Computed values

1. Ba$_3$Ir (space group P6$_3$/mcm): r2SCAN+D3 bulk modulus 9 GPa
2. HfNb$_3$C$_3$ (space group I4$_1$32): r2SCAN meta-GGA bulk modulus 234 GPa
3. BiAuO2 (space group P21/m): r2SCAN meta-GGA bulk modulus 62 GPa
4. Ti4GeSi7 (space group I212121): r2SCAN meta-GGA bulk modulus 146 GPa
5. TlCuZn$_6$Be$_6$S$_{14}$ (space group R3): r2SCAN meta-GGA bulk modulus 82 GPa
6. beta-osmium tetraphosphide (space group P$\bar{1}$): r2SCAN meta-GGA bulk modulus 173 GPa
7. ScAl$_6$BC$_6$ (space group R$\bar{3}$m): r2SCAN meta-GGA bulk modulus 168 GPa
8. Ba$_6$Mg$_2$MnHfMo$_2$O$_{18}$ (space group Immm): r2SCAN meta-GGA bulk modulus 141 GPa
9. corundum-type gallia: r2SCAN+rVV10 bulk modulus 240 GPa [measured: bulk modulus 220 GPa (powder, synchrotron X-ray diffraction in a diamond-anvil cell)]
10. KGdZn6Ni12O32 (space group Cm): r2SCAN+U bulk modulus 153 GPa
11. Ti2TcNiCuGa (space group P3m1): r2SCAN meta-GGA bulk modulus 177 GPa
12. TiRe$_2$O$_6$ (space group Pbcn): r2SCAN+U bulk modulus 254 GPa
13. LuScC (space group R3): r2SCAN meta-GGA bulk modulus 85 GPa
14. Cu(NO$_3$)$_2$ (cupric nitrate) (space group P2$_1$/c): r2SCAN+U+rVV10 bulk modulus 33 GPa
15. ScSbS$_3$ (space group Pnma): r2SCAN meta-GGA bulk modulus 30 GPa
16. BaFe$_8$CoSi$_4$ (space group I4/mcm): r2SCAN meta-GGA bulk modulus 96 GPa
17. La$_3$MoO$_6$ (space group R$\bar{3}$): r2SCAN+U+rVV10 bulk modulus 121 GPa
18. CsPt$_2$Ge$_2$ (space group Imma): r2SCAN meta-GGA bulk modulus 40 GPa
19. Ag$_4$CuAl$_2$F$_{12}$ (space group P$\bar{1}$): r2SCAN+rVV10 bulk modulus 73 GPa
20. Mn2GeS4 (space group I-4): r2SCAN meta-GGA bulk modulus 39 GPa
21. KSiTe$_2$ (space group P$\bar{4}$2$_1$c): GGA-PBEsol bulk modulus 6 GPa
22. Cu$_2$ReCl$_6$ (space group P2$_1$/c): r2SCAN+rVV10 bulk modulus 25 GPa
23. CaBeSi$_2$S$_6$ (space group P1): r2SCAN+rVV10 bulk modulus 36 GPa
24. Mo$_2$FeB$_2$ (molybdenum iron boride) (space group P4/mbm): DFT-LDA bulk modulus 334 GPa